- AlAgZr₂ (No. 123): DFT (PBEsol) density of states within about 0.2 eV of the Fermi level 0.811 states/eV per atom, mean Fermi velocity 3.790 10⁵ m/s, shear modulus (Hill average) 50.46 GPa, Young's modulus (Hill average) 131.9 GPa, elastic constant C11 152.1 GPa, elastic constant C12 87.59 GPa
- AgNa₂Cl₃ (No. 71), (001) in-plane biaxial strain of -2%: PBEsol+D3(BJ) lowest optical phonon at the zone centre (negative if imaginary) 59.68 cm⁻¹
- PbMg₂GeP₂As₂ (No. 5): r2SCAN meta-GGA density 4.399 g/cm³, mean distance to the nearest neighbour 2.454 Å, lattice constant a 8.380 Å, lattice constant b 11.54 Å, lattice constant c 5.903 Å, β of the conventional cell 134.4 °
- ordered Rb₀.₅Na₀.₅CuSe (No. 164): PET-OMat-S (machine-learned potential) bulk modulus 37 GPa
- ordered Sn₁.₅GeSi₀.₅N₄ (No. 160), at 1.5 gigapascals: optPBE-vdW calculated smallest direct gap 0.533 eV
- Ni₄Ta (No. 87): DFT (PBEsol) density of states within about 0.2 eV of the Fermi level 1.190 states/eV per atom, shear modulus (Hill average) 84.40 GPa, Young's modulus (Hill average) 226.7 GPa, elastic constant C11 332.2 GPa, elastic constant C12 180.7 GPa, elastic constant C13 207.8 GPa
- PbHgCuAgTe₄ (No. 82): HSEsol volume 31.6 Å³/atom
- PtCuF₆ (No. 148), +2% uniaxial deformation along [0001]: rVV10 density of states within about 0.2 eV of the Fermi level 0.674 states/eV per atom, spin polarisation near the Fermi level -99.97 %, largest spin moment on one atom 0.682 μB
- ZnAuNiSr (No. 160): DFT (PBEsol) volume 21.0 Å³/atom
- Ni₃RuSi₈ (No. 221): WC (remark: doubtful: it includes the strain energy of another functional's geometry) formation energy -0.43 eV/atom
- NbTiGe₂Si₂ (No. 22): PET-MAD-S 1.6 (machine-learned potential) lowest optical phonon at the zone centre (negative if imaginary) 125.2 cm⁻¹
- ordered Sn₀.₂₅Ge₀.₇₅C₂ (No. 156): r2SCAN meta-GGA volume 10.6 Å³/atom
- B1 NaBr: HSE06 hybrid DFT calculated band gap 5.34 eV [lab value: band gap = 7.5 eV (NaCl structure)]
- Al3PAs2 (P3m1), +0.8% biaxial strain in the (0001) plane: mTASK calculated smallest direct gap 3.872 eV
- InHBr (No. 71): r2SCAN meta-GGA (remark: doubtful: it relaxed to a cell whose proportions differ from the given one's by over 8%) lowest optical phonon at the zone centre (negative if imaginary) 22.90 cm⁻¹, mean electronic relative permittivity 3.906, long-wavelength refractive index (mean over directions) 1.976
- AuLiTe (No. 216): optB88-vdW Poisson's ratio (Hill average) 0.353, longitudinal speed of sound in a polycrystal 3.041 km/s, transverse speed of sound in a polycrystal 1.449 km/s, elastic Debye temperature 168.6 K
- Ga₂Ti₄VTa (No. 139), (001) in-plane biaxial strain of +2%: HSE06 hybrid DFT (remark: doubtful) lowest optical phonon at the zone centre (negative if imaginary) 43.28 cm⁻¹
- Pd₂Ta (No. 71), (001) in-plane biaxial strain of +1.2%: MS2 (remark: doubtful: the average over energy may be far from the value at the Fermi level itself, and can even change the other way) density of states within about 0.2 eV of the Fermi level 0.603 states/eV per atom
- Ti2TaAl3 (P-3m1): DFT (PBEsol) volume 16.0 Å³/atom
- W₂Nb (No. 12): HSE06 hybrid DFT formation energy -0.06 eV/atom
- CaBi2S4 (R-3m): r2SCAN+rVV10 calculated smallest direct gap 1.526 eV
- Hf₃BC₃ (No. 123): DFT (PBEsol) volume 11.6 Å³/atom
- LiCd2AlSe4 (I-4), at 8 GPa: r2SCAN meta-GGA (remark: without LO-TO splitting) highest zone-center phonon 482 cm-1
- ZnBaO₂ (No. 152): optB88-vdW calculated band gap 2.37 eV
- gamma′-Co₄N, (001) in-plane biaxial strain of +1.6%: r2SCAN+rVV10 volume 10.3 Å³/atom
- cubic BAs (F-43m), at 3 GPa: AM05 volume 13.3 Å³/atom [lab value: BAs (F-43m) at ambient pressure: volume = 13.63 Å³/atom (diffraction)]
- RhZr₃ (No. 223): AM05 formation energy -0.33 eV/atom
- tetragonal perovskite TiPbO₃: DD-r2SCANH calculated band gap 3.48 eV
- AuCuLa₂ (No. 38): DFT (PBEsol) volume 25.4 Å³/atom
- ordered CuGa₀.₅Al₀.₅SSe (No. 5): HSE06 hybrid DFT calculated band gap 2.18 eV
- La2Zr2O7 (C2/m): r2SCAN meta-GGA volume 18.2 Å³/atom [lab value: La2Zr2O7 (Fd-3m): volume = 14.35 Å³/atom (diffraction)]
- ordered Hf₀.₂₅Ti₀.₇₅RhAs (No. 215): r2SCAN+rVV10 volume 17.0 Å³/atom